First-principles data

## Pt1 Sr2 Zn7 [P-4m2], Pt_{Zn}^{0} center (site 1 of 5), 30-atom host supercell, chemical potentials taken from the elemental phases
SevenNet-0 (machine-learned potential) results
ΔEf: -0.8 eV

## Ag1 Au2 Zn1 [R-3m]
DFT (PBEsol) results
elastic stiffness coefficient c13: 116.1 GPa
elastic stiffness coefficient c33: 216.8 GPa
elastic stiffness coefficient c44: 33.29 GPa
isotropic Poisson ratio (VRH): 0.410
longitudinal wave velocity of the polycrystalline aggregate: 3.491 km/s
S-wave velocity of the polycrystalline material: 1.366 km/s

## In1 Pd7, (100) film, thickness ~8 Å, Mg replacing the outermost In atoms
DFT (PBEsol) results
density of states N(E) averaged over approximately EF ± 0.2 eV: 1.408 states/eV per atom

## N2 Sc3 Zn1 [P6_3/mmc]
r²SCAN+SOC results
density of states N(E) averaged over approximately EF ± 0.4 eV: 0.460 states/eV per atom

## Ge3 O8 Ti1 [P2/m], Va_{Ge}^{0} center (site 2 of 2), 48 atoms/cell
r2SCAN meta-GGA results
calculated E_gap (HOMO-LUMO): 0.385 eV

## C8 Hf5 Ti3 [P1], Ti_{Hf}^{0} center (site 3 of 5), 48-atom host supercell, chemical potentials taken from the elemental phases
MACE-MPA-0 (machine-learned potential) results
ΔEf: 0.5 eV

## L12 USn3
DFT (PBEsol) results
remark: not the ground state
density of states N(E) averaged over approximately EF ± 0.2 eV: 1.912 states/eV per atom
average Fermi velocity: 1.888 10⁵ m/s

## Ag4 Cu1 Mg5 [P4/mmm], (101) slab, thickness t = 12.6 Å
SG4 results
WF: 3.7 eV

## InAlN2 [P3m1], neutral Al-on-In antisite, 36-atom cell, from the pure elements
HSE06 hybrid DFT results
remark: doubtful: it includes the strain energy of another functional's geometry
ΔEf: -3.4 eV

## Al4 Ga4 N7 P1 [Cm]
HSE12 results
calculated width of the largest electronic gap close to EF: 1.260 eV
calculated E_gap (HOMO-LUMO): 1.260 eV

## Nb5Ge3 [Fmmm], Ir substituting for Ge (10-fold site), 1 in 12
HSE06 hybrid DFT results
remark: doubtful: it includes the strain energy of another functional's geometry
substitution energy E_sub: 0.8 eV

## S5 Se3 Sn3 W1 [Cm], P_{S} center (site 1 of 3), on 1 of 10 sublattice sites
r²SCAN+SOC results
remark: doubtful: it includes the strain energy of another functional's geometry
substitution energy E_sub: 1.5 eV

## MgIn2Te4 [Ama2]
HSE06 hybrid DFT results
reciprocal of the direction-averaged inverse hole effective mass: 0.469 m_0

## Al2 In3 P3 Sb2 [R3m], (11-20) slab, thickness t = 8.4 Å
r2SCAN meta-GGA results
E_surf: 0.5 J/m2

## La4Si2Sb [I-42d]
r2SCAN meta-GGA results
density of states N(E) averaged over approximately EF ± 0.4 eV: 0.697 states/eV per atom

## Al1 Hf2 Si2 [Immm], (100) slab, thickness t = 9.6 Å
HSE06 hybrid DFT results
WF: 4.4 eV

## Al2 As1 B4 P3 Sb2 [Cm]
r2SCAN meta-GGA results
average volume per atom: 17 A^3/atom

## Ga2 Nb2 Ti1 [P4/mbm], Zr_{Ti} center, on 1 of 6 sublattice sites
r2SCAN meta-GGA results
cell length a: 6.910 Å
cell parameter along the c axis: 3.512 Å
average nearest-neighbor distance at the 4-coordinate dopant site: 2.767 Å
per-atom volume change ΔV/V0: 1.078 %

## magnesium tetraboride [Pnma]
TASK results
calculated width of the largest electronic gap close to EF: 0.530 eV
calculated E_gap (HOMO-LUMO): 0.530 eV

## Rh3 Ru4 [P6_3/m], (0001) slab, thickness t = 10.7 Å
DFT-LDA results
WF: 5.3 eV

## titanium monoarsenide [P2_13], (001) slab, thickness t = 12.5 Å
r2SCAN meta-GGA results
E_surf: 1.1 J/m2

## C3 Hf1 Nb1 V1 [P3m1], (11-20) slab, thickness t = 6.2 Å
HSE12s results
WF: 3.7 eV

## Au1 Ir1 La3 [Cmcm], Ir_{La}^{0} center (4-fold site), 30 atoms/cell
optB88-vdW results
density of states N(E) averaged over approximately EF ± 0.4 eV: 0.896 states/eV per atom

## orthorhombic iridium monosilicide, (110) slab, thickness t = 7.0 Å
DFT-LDA results
WF: 4.9 eV
lab value: IrSi (Pnma): work function = 5.08 eV (photoemission in UHV)